Calculated properties

PBE+D3(BJ) gives α-quartz silica ((11-20)-plane biaxial strain: -0.75%) an average volume per atom of 12.2 A^3/atom. In experiments on unstrained SiO2 (P3221), the volume is 12.54 Å³/atom (diffraction).

PET-OMat-S (machine-learned potential) predicts that cadmium indium selenide (CdIn2Se4) (I-42m, No. 121) (P = 3 GPa) has an average volume per atom of 27.6 A^3/atom.